First-principles data

r²SCAN predicts that BeGa2O4 (space group R-3, #148) (temperature: 300) has a κL along c at 300 K (r2SCAN-BTE) of 19.38 W m⁻¹ K⁻¹ and a κ_lat/α_linear (r2SCAN, 300 K) of 9.65 MW/m. Boltzmann equation in the hybrid HSE06 predicts that BaMgAsH (space group P4/nmm, #129) (temperature: 300) has a direction-averaged lattice thermal conductivity κ_lat at 300 K from the HSE06 phonon BTE of 5.41 W m⁻¹ K⁻¹, a HSE06 lattice thermal conductivity along the least conductive direction at 300 K of 2.62 W m⁻¹ K⁻¹, a κL,max/κL,min (HSE06, 300 K) of 2.6, a mode-averaged phonon linewidth normalized by frequency at 300 K with the HSE06 hybrid functional of 1.5 % and a HSE06 BTE fraction of phonon thermal conductivity arising from intermode tunneling at 300 K of 1.23 %. r²SCAN gives Mo4TcSi3 (space group I4/mcm, #140) a B0 of 262 GPa. r²SCAN predicts that PaBO4 (space group I41/amd, #141) has a calculated energy gap of 3.0 eV. r²SCANh predicts that Ba2GeSb2P2 (space group I212121, #24) has a calculated energy gap of 0.8 eV. r²SCAN predicts that AgGaGeSiP4 (space group I-4, #82) has an elastic shear modulus of 50 GPa and a Young's modulus of elasticity of 126 GPa. HSE predicts that CuBSe2 (space group Pna21, #33) (remark: without LO-TO splitting) has a highest optical phonon frequency at Γ of 645 1/cm. r²SCAN+rVV10 gives Cs2InSb2 (space group Pnma, #62) a volume of 44 Å³ per atom. GGA-PBEsol gives Ni2GaAs (space group Pmmn, #59) a D_calc of 7.92 g/cm^3, a decomposition energy ΔEd (compound minus competing phases) of 48 meV per atom and an electronic DOS g(EF) of 0.48 per eV per atom. HSE gives Na2Ga3N3H2 (space group R3m) a ΔHf of -0.4 eV atom⁻¹. r²SCAN gives LaDyTi2O5S2 (space group C2/m, #12) an optical permittivity ε_opt of 6.20, a frequency of the lowest-lying optic mode at the zone centre of 57 1/cm and an ω_max(Γ) with LO–TO splitting of 1024 1/cm. r²SCAN predicts that La2Zn17 (space group R-3m) has a mean imaginary relative permittivity ε″ due to interband transitions in the 800–2500 nm range of 50.6, an average 700–1350 nm optical absorption per particle volume for a small spherical nanoparticle in water of 3.5 μm² per μm³ and an average 400–700 nm optical absorption per particle volume for a small spherical nanoparticle in water of 9.9 μm² per μm³. r²SCAN predicts that MgSi2O5 (space group P2/c) (remark: without LO-TO splitting) has a highest optical phonon frequency at Γ of 1209 1/cm. r²SCAN+U predicts that Ni7O8 (space group Fm-3m, #225) has a ΔHf of -1.2 eV atom⁻¹. r²SCAN gives In2Te3Se2 (space group Cc, #9) a net magnetic moment μ of 0.0 μ_B/atom. HSE06 with spin-orbit coupling where it matters, at 300 K predicts that Ga2Al7As9 (space group P63cm) (carriers: electrons) has a HSE06 electron DOS mass of 1.15 m0. r²SCAN, with HSE06's ε∞ gives NaRuO3 (space group Pnma, #62) a total (electronic + ionic) dielectric constant of 152. GGA-PBEsol predicts that MnP-type IrSi (space group Pnma, #62) has a volume of 14 Å³ per atom. When IrSi (Pnma) is measured, the volume is 13.99 Å³/atom (diffraction). r²SCAN+U gives Cs7TlNi8Cr12O48 (space group R3) (remark: the magnetic order is undecided) a net magnetic moment μ of 0.0 μ_B/atom. r²SCAN predicts that 2H-GeC has a net magnetic moment μ of 0.0 μ_B/atom. phonons alone in r²SCAN, at 300 K gives LaZn2Al2 (space group I4/mmm, #139) (spin-orbit: if heavy) a phonon contribution to the electrical resistivity at 300 K at the r2SCAN level, with any spin-orbit coupling (SOC) correction included of 13.80 μΩ cm and an electron λ_mfp(300 K) of 13.4 nm. HSE predicts that ordered BeSe0.75S0.25 (space group P-43m, #215) has a calculated energy gap of 3.4 eV. r²SCAN+rVV10 predicts that Si2OS3 (space group P-4n2) has a highest zone-centre vibrational wavenumber excluding the longitudinal-optical (LO) shift of 1106 1/cm, a position of the strongest Raman peak between 120 and 400 cm⁻¹ of 391 1/cm, a Raman efficiency of the most intense line between 120 and 400 cm⁻¹ of 496.4 10⁻⁹ per cm and steradian, a Raman area ratio A_peak/A_total (strongest peak within 120–400 cm⁻¹ over full spectrum) of 39 % and a combined scattering efficiency of all Raman peaks from 120 to 400 cm⁻¹ (longitudinal optical phonons omitted) of 1072.4 10⁻⁹ per cm and steradian. r²SCAN predicts that MgSc3Ti9N14 (space group R3, #146) has a B0 of 245 GPa.